cubic Cs2HF (Fm-3m, No. 225) / r²SCAN / D_calc 4.68 g/cm^3 / energy above the convex hull of competing phases 55 meV atom⁻¹ / cohesive energy per atom 2.65 eV/atom
MnAs2 (Pnnm) / r²SCAN / maximum atomic magnetic moment μ_max 3.26 Bohr magnetons / μ0M 0.00 T / Fermi-level spin polarization magnitude 0.0 % / E(lowest non-FM order) − E(FM) -34 meV per magnetic atom
tetragonal Al4OsRe4 (I4/mmm, No. 139) / r²SCAN / D_calc 13.73 g/cm^3 / energy above the convex hull of competing phases 66 meV atom⁻¹ / cohesive energy per atom 6.20 eV/atom / electronic density of states at the Fermi level N(EF) 0.44 per eV per atom
LiBiPt2O4 (P4/nmm) / r²SCAN / atomic volume 13 A^3/atom
rhombohedral Ti3NH4 (R-3m, No. 166) / r²SCAN / magnetization M 0.0 μB per atom
tetragonal AcHO (P42/mmc, No. 131) / r²SCAN+D4 / D_calc 7.99 g/cm^3 / energy above the convex hull of competing phases 24 meV atom⁻¹
rhombohedral Cr2BaK2O8 (R-3m, No. 166) / r²SCAN / E_f -2.4 eV/atom
rhombohedral CrLuSe3 (R3c, No. 161) / HSE06 / calculated band gap 0.6 eV
hexagonal YRbO2 (P63/mmc, No. 194), gap: G0W0 / the Bethe-Salpeter equation (on r²SCAN's bands) / BSE binding energy of the lowest singlet exciton 0.665 eV / energy of the first bright exciton relative to the lowest singlet exciton 37 meV / energy difference ΔE between the first non-dark singlet state and the lowest singlet state 37 meV / first bright exciton's total oscillator strength 1.13 per nm³ / polarization-maximized oscillator strength of the lowest bright excitonic transition 3.4 per nm³ / ΔEST 125.2 meV
rhombohedral InSbO3 (R-3, No. 148) / r²SCAN / E_f -1.6 eV/atom
hexagonal Be3Nb2B (P-6m2, No. 187) / r²SCAN / resistivity ρ at 300 K 14 μΩ cm
trigonal NbAgCl6 (P312, No. 149) / HSE06 / calculated smallest direct band-gap energy Eg,dir 2.40 eV
ZnAs2 (I4122) / HSE06 / calculated band gap 1.1 eV; vs observed: ZnAs2 (P21/c): band gap 0.98 eV (300 K, exciton line in transmission plus binding energy)
trigonal WO3N2H4 (P3221, No. 154) / HSE06 / calculated band gap 4.7 eV
trigonal GaAcBaSi3 (P3m1, No. 156) / r²SCAN / solar absorptance of a flat surface 45 % / localised surface plasmon Q factor (−ε1/ε2) for 555 nm light 0.14 / reflectance (555 nm) 45 % / daylight transmittance at a film thickness of 10 nm 38 % / reflectance difference between polarizations at 555 nm 15 points / intermediate principal plasma energy normalized to the largest 1
monoclinic hafnium titanate (P2/c, No. 13), temperature: 300 / Boltzmann equation in PET-MAD, on a structure that the potential relaxed and DFT didn't / off-diagonal fraction κOD/κL at 300 K (phonon Boltzmann transport, MLFF) 12 % / proportion of heat-carrying phonon scattering due to 4-phonon interactions at 300 K (Peierls-Boltzmann equation, machine-learning force field) 4 % / mean free path above which phonons carry half of the heat at 300 K (Boltzmann transport, machine-learned potential) 7.3 nm
NaAlF4 (Pnma) / r²SCAN / E_f -3.6 eV/atom
ZnGa2SiN4 (Pmn21) / r²SCAN / calculated smallest direct band-gap energy Eg,dir 3.25 eV
AlB2-type zirconium boride (P6/mmm, No. 191) / anisotropic Eliashberg theory in PBEsol / superconducting critical temperature Tc (anisotropic Migdal–Eliashberg) 0.0 K
hexagonal Rh3SmB2 (P6/mmm, No. 191) / r²SCAN with the coupling to phonons / γ (r2SCAN) 8.75 mJ/(mol K²)
chalcopyrite zinc tin diphosphide (I-42d, No. 122) / r²SCAN / D_calc 4.52 g/cm^3 / energy above the convex hull of competing phases -26 meV atom⁻¹ / cohesive energy per atom 3.15 eV/atom; vs observed: density 4.53 g/cm³ (chalcopyrite, from lattice constants)
monoclinic Ga3Na3S4 (C2/m, No. 12) / a fit to the RPA's screening (on r²SCAN's bands) / inverse screening length 1.16 Å⁻¹
KNaC6Cl (R3m) / r²SCAN+rVV10 / magnetization M 0.0 μB per atom
trigonal Re3Na2O9 (P-3m1, No. 164) / r²SCAN, from the Fermi surface / ⟨ωp⟩ 5.82 eV